Computed values

* MgZn$_2$O$_3$ (No. 156): rigid-ion Morse (force field) bulk modulus 141 GPa
* HfZr2SiO8 (Amm2), on the lattice of HfZr2TiO8: GGA-PBE average nearest-neighbour interatomic distance 1.954 Å, ⟨d⟩ from the Si site to its 4 NNs 1.861 Å
* MoTe2, sheet: HSE06@PBE ionisation energy 4.9 eV
* Bi2RuScO6 (P4/mmm), at a pressure of 8 GPa: PBE+U near-Fermi-level density of states (DOS, window half-width ≈ 0.2 eV) 0.375 states/eV per atom, spin polarization around the Fermi energy -30.77 %, maximum site-projected spin moment 0.858 Bohr magnetons
* monoclinic zirconium(IV) oxide, +1.5% uniaxial strain along [010]: rigid-ion Morse (force field) volume 12 Å³/atom [experiment: unstrained ZrO2 (P21/c): volume 11.88 Å³/atom (diffraction)]
* Pd$_2$InP (No. 31): PET-OMAD-S (machine-learned potential) (remark: without LO-TO splitting) highest optical phonon frequency at Γ 369 cm-1
* Ti3Ir3GeSi2 (P-62m): PET-OMat-S (machine-learned potential) (remark: without LO-TO splitting) highest optical phonon frequency at Γ 425 cm-1
* FeCoNi$_2$ (No. 8), +1% biaxial strain in the (001) plane: DFT-LDA first-shell Fe bond distance (max.) 2.479 Å, lattice strain Δd/d$_0$ of the (001) planes -0.963 %
* MgSiN2 (P-6m2), on the lattice of MgGeN2: PBE+D3(BJ) (remark: doubtful) near-Fermi-level density of states (DOS, window half-width ≈ 0.2 eV) 0.053 states/eV per atom
* stishovite (silicon(IV) oxide): r²SCAN theoretical smallest valence-to-conduction band gap at the same k-point 6.309 eV [experiment: optical gap 8.75 eV (single crystal, 290 K, optical absorption threshold)]
* HfZrVN$_3$ (No. 164): GGA-PBE net magnetization 0.1 μB/atom
* ScHS2 (Cmc21), +1% biaxial strain in the (010) plane: PBE+D3(BJ) strain energy per atom 1.277 meV atom⁻¹, ⟨σ$_∥$⟩ (tension positive) 1.121 GPa